Computed values

## ilmenite-type NiTiO3, (0001) facet, 4.6 Å thin film
PBEsol+U results
electron affinity: 1.62 eV

## rock-salt GaN
SevenNet-l3i5 (machine-learned potential) results
mean atomic volume: 9.8 Å³ per atom
experimental value: GaN (P63mc): volume 11.52 Å³/atom (diffraction)

## Ti2TaVSi4 [#25], neutral Ta-on-vanadium antisite defect, 32-atom simulation cell
PBE results
D(E) averaged from about 0.4 eV below to about 0.4 eV above EF: 0.558 states/eV per atom

## B1 MgO, (001) facet, 8.5 Å thin film
r²SCAN+rVV10 results
computed bandgap: 4.11 eV
experimental value: bulk MgO (Fm-3m): band gap 7.8 eV (direct)

## WMo3Se2Te6, neutral W-on-Te antisite defect (site 3 of 6) in a sheet, 24-atom simulation cell
vdW-DF-C09 results
remark: doubtful
work function Φ: 4.77 eV

## CdHgTe2 [#156], (11-20) facet, 11.7 Å thin film
PBE+rVV10L results
electron affinity: 4.35 eV

## zinc-blende AlAs [#216], (110) facet, 6.1 Å thin film
vdW-DF-C09 results
computed direct band gap: 0.550 eV
experimental value: bulk AlAs (zincblende, F-43m): smallest direct gap 3.14 eV (300 K, transmission)

## Ti4CS [#119], (100) facet, 8.9 Å thin film
PBE results
mean nearest-neighbour distance: 2.135 angstrom
slab thickness d between the centres of the outermost atoms: 7.718 angstrom
minimum distance between any two atoms: 2.014 angstrom

## HfZrN2 [#187], (11-20) facet, 4.8 Å thin film
PBE results
work function Φ: 3.67 eV

## InBPAs [P3m1], (11-20) surface, 5.6 Å film
PBEsol results
surface energy: 0.46 J/m2

## InGaAl2O6 [#8]
SevenNet-0+D3(BJ) (machine-learned potential) results
VRH shear modulus G: 60.39 GPa
E_VRH: 160.0 GPa
highest phonon frequency at q = 0 for the cell used in the calculation: 746.8 cm-1
ν (Hill average): 0.325
longitudinal sound velocity vl (polycrystalline): 6.768 km s⁻¹
polycrystalline shear wave velocity: 3.447 km s⁻¹

## rock-salt ZnO, (001) facet, 17.1 Å thin film
PBEsol results
mean nearest-neighbour distance: 2.130 angstrom
slab thickness d between the centres of the outermost atoms: 15.00 angstrom
minimum distance between any two atoms: 2.109 angstrom

## Ga2Al2P3Cl3 [#5]
PET-OMat-S (machine-learned potential) results
VRH shear modulus G: 26.95 GPa
E_VRH: 69.32 GPa
ν (Hill average): 0.286
longitudinal sound velocity vl (polycrystalline): 5.351 km s⁻¹
polycrystalline shear wave velocity: 2.929 km s⁻¹
θD from the mean sound velocity: 353.8 K

## MgBeO2 [#156], (11-20) facet, 13.5 Å thin film
r²SCAN results
remark: doubtful: it includes the strain energy of another functional's geometry
surface energy: 0.65 J/m2

## BiSc3Se2Te2S2, freestanding sheet
PBE+SOC results
remark: doubtful
electron affinity: 5.08 eV

## Ta2O5 [#65]
PBEsol results
computed bandgap: 1.90 eV
experimental value: Ta2O5 (phase not stated): band gap 4.2 eV (300 K)